HfPt2Au (space group I4/mmm) by hybrid DFT (HSE06) -> volume 17 Å^3/atom
orthorhombic PbCdSn2Te3Se (space group No. 47) by PET-MAD-S 1.6 (machine-learned potential) -> θD^el 191.7 K
rhombohedral In3Ga4P6As (space group No. 160), -3% biaxial strain in the (0001) plane by MACE-MPA-0+D3(BJ) (machine-learned potential) -> lowest ω_opt(Γ) (< 0 if imaginary) 31.16 cm⁻¹
Ag2CdI4 (space group P-42m) by DFT-PBEsol -> computed band gap 1.6 eV
RuRh2Zn (space group P4/mmm) by PBEsol+DMFT -> largest persistent d-electron local moment in the paramagnet 0.189 Bohr magnetons, largest equal-time local magnetic moment of any d shell 1.625 Bohr magnetons, quasiparticle mass enhancement factor m*/mb 1.225
orthorhombic MgScTiCSn (space group No. 47) by DFT (r2SCAN) -> ρ_calc 4.890 g/cc, mean nearest-neighbour distance 2.353 Å, average distance from Sc to its 2 nearest neighbors 2.257 Å, average distance from Ti to its 2 nearest neighbors 2.138 Å
rhombohedral InGa4PAs4 (space group No. 160), +1.5% biaxial strain in the (0001) plane by PET-OMAD-S+D3(BJ) (machine-learned potential) (remark: without LO-TO splitting) -> maximum zone-center phonon frequency (no LO-TO splitting) 356 cm⁻¹
hexagonal Zn2InN (space group No. 194), on the lattice of Mg2InN by DFT-PBEsol -> density of electronic states g(E) within roughly 0.2 eV on either side of the Fermi level 0.348 states/eV per atom
trigonal In3AlAsSb3 (space group No. 156) by DFT (r2SCAN) -> ρ_calc 5.261 g/cc, mean nearest-neighbour distance 2.709 Å, a-axis lattice constant 4.476 Å, c-axis length 14.76 Å, mean In-site bond distance (CN = 4) 2.766 Å
tetragonal Pb2C (space group No. 119) by DFT-PBEsol -> volume 24 Å^3/atom
ZrTiNbAu (space group P4mm) by DFT (r2SCAN) -> computed band gap 0.0 eV
tetragonal BaYPt2 (space group No. 123) by OFR2 -> computed band gap 0.0 eV
monoclinic InGa2AlAs3P (space group No. 8) by r2SCAN+D4 (remark: doubtful: it includes the strain energy of another functional's geometry) -> alloy formation enthalpy from the P-42m parent compounds InGa2AlP4 and InGa2AlAs4 5.017 meV atom⁻¹
Cd3HgS4 (space group Amm2) by DFT-PBEsol -> computed Eg (direct) 0.526 eV
cubic YIn3N4 (space group No. 215) by DFT (r2SCAN) (remark: doubtful) -> εs 12
cubic Hf2PdAu (space group No. 225) by HSE12s -> C44 40.82 GPa, Poisson's ratio (Hill) 0.429
trigonal Hf3SSe4Te (space group No. 156), -1% uniaxial strain along [11-20] by LDA+SOC -> computed band gap 0.0 eV
beta-Mg2Si, -1% uniaxial strain along [111] by r2SCAN0 -> computed band gap 1.3 eV [lab value: unstrained Mg2Si (antifluorite, Fm-3m): band gap 0.77 eV (0 K, indirect)]
cubic Ta3Se (space group No. 223) by DFT-PBEsol -> computed band gap 0.0 eV
BaSnF4 (space group P4/mmm) by hybrid DFT (HSE06) -> computed band gap 3.9 eV
hexagonal WMoVC3 (space group No. 174) by BLYP (remark: doubtful: it includes the strain energy of another functional's geometry) -> E_form -0.2 eV per atom
rhombohedral SnPbHf2O6 (space group No. 160) by SevenNet-0 (machine-learned potential) -> E_form -2.6 eV per atom
rhombohedral ScInAl2N4 (space group No. 160), +1% biaxial strain in the (0001) plane by DFT-PBEsol -> volume 10 Å^3/atom
Pd2Fe7 (space group P-31m), on the lattice of Co2Fe7 by DFT (r2SCAN) -> density of electronic states g(E) within roughly 0.2 eV on either side of the Fermi level 0.649 states/eV per atom, degree of spin polarisation around EF -57.82 %, maximum site-projected spin moment 2.674 Bohr magnetons
wurtzite ZnTe, -1.2% biaxial strain in the (0001) plane by TASK -> computed band gap 2.7 eV [lab value: ZnTe (P63mc): band gap 2.3 eV (nanostructure, micro-photoluminescence of single nanowires at room temperature)]
orthorhombic HfTiW (space group No. 74) by PET-OMat-S (machine-learned potential) (remark: without LO-TO splitting) -> maximum zone-center phonon frequency (no LO-TO splitting) 319 cm⁻¹
tetragonal Mo2Ag2Cu (space group No. 107), +0.8% uniaxial strain along [001] by EAM (force field) (remark: doubtful: it relaxed to a cell whose proportions differ from the given one's by over 8%; without LO-TO splitting) -> maximum zone-center phonon frequency (no LO-TO splitting) 203 cm⁻¹
tetragonal CaCuO2 (space group No. 123) by optB88-vdW+U -> volume 12 Å^3/atom
orthorhombic Cu2SiSe3 (space group No. 44) by DFT (LDA) -> volume 20 Å^3/atom
rhombohedral CsIF6 (space group No. 148), +2% biaxial strain in the (10-10) plane by DFT (r2SCAN) -> computed band gap 4.4 eV
tetragonal Ga2AlAs3 (space group No. 119) by PBEsol+D3 -> computed Eg (direct) 0.872 eV
MoGa2Al (space group I4/mmm) by DFT-PBEsol -> computed band gap 0.0 eV